Calculated properties

| compound | symmetry | system | method | result | experimental value |
|---|---|---|---|---|---|
| Cl2Li5PS4 | Amm2, orthorhombic | - | LAK | formation energy per atom -1.47 eV/atom | - |
| MoO10SiV2 | - | isolated sheet, uniaxially strained in-plane by +1.5%, normal to a shortest lattice vector | PBEsol | E(ε) − E(0) 0.396 meV per atom; uniaxial membrane stress (negative in compression) 0.581 N/m | - |
| cubic BaSnO3 | Pm-3m | started as R3m | PW91 | calculated smallest direct gap 1.291 eV | smallest direct gap 3.57 eV (cubic perovskite, single crystal, 300 K, STEM-EELS) |
| tantalum platinum germanide TaPtGe | P4/nmm, tetragonal | at 4 GPa | PET-MAD-S 1.6 (machine-learned potential) | atomic volume 16.5 Å³ per atom | - |